Simulation summary

HSE06 run on AsS (space group Pbcn) finished: theoretical minimum vertical gap between the valence and conduction bands = 1.25 eV
HSE06+D3 run on α-BaCu2Se2 finished: theoretical minimum vertical gap between the valence and conduction bands = 1.72 eV, bandgap calculated with spin–orbit coupling (SOC) = 1.66 eV, mass per unit volume = 6.81 g/cm^3, formation energy ΔE_cp relative to the most competing phases = -51 meV per atom; vs experiment: optical gap = 1.8 eV (roughly, at room temperature, by optical transmission and diffuse reflectance, on a polycrystal), band gap = 1.63 eV (diffuse reflectance)
HSE06 run on monoclinic Sr2ScRuO6 (space group C2/m) finished: theoretical minimum vertical gap between the valence and conduction bands = 2.27 eV
HSE06 run on inverse spinel MgAl2O4 (space group P4122) finished: theoretical minimum vertical gap between the valence and conduction bands = 7.09 eV
HSE06 run on tetragonal ZnPt(CN)4 (space group P42/mcm) finished: theoretical minimum vertical gap between the valence and conduction bands = 5.51 eV
HSE06 run on HgCdSe2 (space group P-4m2) finished: theoretical minimum vertical gap between the valence and conduction bands = 0.64 eV, bandgap calculated with spin–orbit coupling (SOC) = 0.52 eV
HSE06 run on Ho4O4S3 (space group Amm2) (remark: 4f levels left out) finished: theoretical minimum vertical gap between the valence and conduction bands = 3.02 eV
HSE06 run on orthorhombic Y2VO5 (space group Pnma) finished: theoretical minimum vertical gap between the valence and conduction bands = 3.41 eV, mass per unit volume = 4.87 g/cm^3, formation energy ΔE_cp relative to the most competing phases = -16 meV per atom